monoclinic Ga3NaK2Te6 (C2/m) by HSE (remark: doubtful: it includes the strain energy of another functional's geometry) -> ΔHf -0.6 eV atom⁻¹
tetragonal Zn2ZrSb (I-4m2) by GGA-PBEsol -> ΔHf -0.4 eV atom⁻¹
tetragonal Ni3PdCo3 (I4mm) by WC (remark: doubtful: it includes the strain energy of another functional's geometry) -> ΔHf 0.0 eV atom⁻¹
tetragonal Zr2Hf3C2N3 (I4mm) by SOGGA (remark: doubtful: it includes the strain energy of another functional's geometry) -> ΔHf -1.6 eV atom⁻¹
monoclinic ordered Cd0.8Hg0.2Te (Cm) by HSE -> ΔHf -0.5 eV atom⁻¹
hexagonal InHf5 (P-62m) by LDA (remark: doubtful: it includes the strain energy of another functional's geometry) -> ΔHf 0.0 eV atom⁻¹
IrNi3 (P4/mmm) by PET-OMat-S (machine-learned potential) -> ΔHf 0.1 eV atom⁻¹
cubic TiSc3N4 (Pm-3m) by r²SCAN -> ΔHf -2.1 eV atom⁻¹
cubic ordered VCoSi0.75Ge0.25 (P-43m) by SevenNet-l3i5 (machine-learned potential) -> ΔHf -0.4 eV atom⁻¹
monoclinic ordered GeSe0.5Te0.5 (P2_1/m) by optPBE-vdW (remark: doubtful: it includes the strain energy of another functional's geometry) -> ΔHf -0.1 eV atom⁻¹
tetragonal Cu4NiIr (P4/mmm) by GGA-PBEsol -> ΔHf 0.1 eV atom⁻¹
WAlO4 (C2/m) by r²SCAN -> ΔHf -2.7 eV atom⁻¹
orthorhombic In6Rh4Sc5Hf (Amm2) by OFR2 (remark: doubtful: it includes the strain energy of another functional's geometry) -> ΔHf -0.7 eV atom⁻¹
monoclinic NiPSe3 (C2/m), 2D form, 1-layer by HSE (remark: not the ground state; doubtful: it includes the strain energy of another functional's geometry) -> ΔHf -0.4 eV atom⁻¹
orthorhombic Ni4Ti2ZrGe4 (Imm2) by MACE-MPA-0 (machine-learned potential) -> ΔHf -0.6 eV atom⁻¹
B3 LiCl by HSE -> ΔHf -2.0 eV atom⁻¹ [lab value: LiCl (Fm-3m): formation enthalpy = -408.3 kJ/mol (at 298 K)]